formula	symmetry	experiment	functional	volume [Å³/atom]
AgGaSe2O8	C2/m	-	MACE-MPA-0 (machine-learned potential)	15
rhombohedral MgSc2HfO6	R-3	-	GGA-PBEsol	12
tetragonal SrAg2Ge2	I4/mmm	volume = 21.49 Å³/atom (diffraction)	PET-OMat-S (machine-learned potential)	22
tetragonal ScCu2Ga	P4/mmm	ScCu2Ga (Fm-3m): volume = 14.59 Å³/atom (diffraction)	GGA-PBEsol	15